DFT results

MACE-MPA-0 (machine-learned potential) run on Sn2ScTaO6 (Amm2) finished: bulk modulus B = 91 GPa
SCAN run on Ge2 Si1 (C2/m, no. 12) finished: volume = 22 A^3/atom
RPBE run on indium(II) telluride, 2D form finished: E_vac − E_CBM = 4.1 eV
PBE+D3(BJ) run on lonsdaleite-type elemental tin finished: volume = 35 A^3/atom; vs expt.: Sn (I41/amd): volume 27.06 Å³/atom (298 K, diffraction)
DFT-PBEsol run on half-Heusler ErNiSb (F-43m) finished: mean Fermi velocity ⟨v_F⟩ = 0.961 10⁵ m/s, highest spin moment of any atom = 2.631 μB
HSE06@PBE run on gold indium iodide (AuInI4) (C2/m, no. 12) (remark: doubtful: the step to a band edge, which was taken from another method's bands, may not hold here) finished: calculated band gap = 0.8 eV
PET-OMat-S (machine-learned potential) run on titanium tin oxide (Ti2SnO6) (C2, no. 5), under biaxial strain of +2% in the (001) plane finished: volume = 21 A^3/atom
DFT-HSE06 run on tungsten molybdenum telluride (WMoTe4), 2D form finished: calculated band gap = 1.6 eV
PBE+D3(BJ) run on GaVTe4 (P2/m) finished: minimum first-shell coordination distance d_min of V = 2.674 Å, d_max from V to its first coordination shell = 2.720 Å
MACE-MPA-0 (machine-learned potential) run on copper indium aluminum oxide (Cu2InAlO4) (P2/m, no. 10) finished: Hill-averaged shear modulus G_H = 52.22 GPa, E_VRH = 139.2 GPa, Poisson's ratio (Hill) = 0.333, polycrystalline longitudinal elastic wave velocity v_l = 6.085 km s⁻¹, polycrystalline transverse sound velocity = 3.045 km s⁻¹, θ_D^el = 440.9 K
DFT-PBE run on barium strontium oxide (BaSrO2) (R-3m, no. 166), under biaxial strain of -3% in the (0001) plane (remark: doubtful) finished: hole effective mass (harmonic mean over directions) = 1.042 m0
DFT (LDA) run on B2 VRu (Pm-3m), +1% biaxial strain in the (001) plane finished: lowest ω_opt(Γ) (< 0 if imaginary) = 76.57 cm^-1
DFT-PBEsol run on Co2PtNi (Pmmm) finished: N(E) within ~0.2 eV of E_F = 1.114 states/eV per atom, mean Fermi velocity ⟨v_F⟩ = 2.899 10⁵ m/s, spin polarisation in the vicinity of the Fermi level = -70.15 %, highest spin moment of any atom = 1.722 μB, direction-averaged Drude plasma frequency = 6.130 eV, orientationally averaged ρλ figure of merit = 6.462 10⁻¹⁶ Ω m²
rSCAN run on fluorite-type platinum dialuminide finished: N(E) within ~0.2 eV of E_F = 0.372 states/eV per atom, mean Fermi velocity ⟨v_F⟩ = 10.48 10⁵ m/s
DFT-r2SCAN run on strontium nickel niobium oxide (Sr2NiNbO6) (Fm-3m, no. 225) finished: net magnetization = 0.1 Bohr magnetons per atom
DFT-PBEsol run on niobium vanadium nitride (Nb2VN3) (C2/m, no. 12) finished: N(E) within ~0.4 eV of E_F = 0.512 states/eV per atom
DFT-PBEsol run on Pt5Ge2Si3 (C2/m) finished: lowest ω_opt(Γ) (< 0 if imaginary) = -59.42 cm^-1
DFT-PBE run on Ag2 As2 S3 Te3 (Cm, no. 8) finished: As-site bond distance averaged over the first neighbor shell = 2.532 Å
HSEsol run on Sc3AlN4 (Cmmm), +1.6% biaxial strain in the (001) plane finished: calculated band gap = 1.3 eV
vdW-DF run on Ni-Cu compound NiCu5 (C2/m, no. 12) finished: volume = 12 A^3/atom
DFT-PBEsol run on rock-salt LaSb (Fm-3m) finished: mean Fermi velocity ⟨v_F⟩ = 5.081 10⁵ m/s, Hill-averaged shear modulus G_H = 31.12 GPa, E_VRH = 79.02 GPa, C11 = 144.1 GPa, C12 = 13.66 GPa, C44 = 18.01 GPa
DFT-PBEsol run on Zn2TiGeO6 (R3) finished: calculated band gap = 2.6 eV
MACE-MPA-0 (machine-learned potential) run on Ge4 Si3 Sn1 (P-43m, no. 215) finished: volume = 23 A^3/atom
MACE-MPA-0 (machine-learned potential) run on hafnium titanium vanadium nitride (HfTiV2N4) (P2/m, no. 10), under biaxial strain of +2% in the (001) plane finished: volume = 10 A^3/atom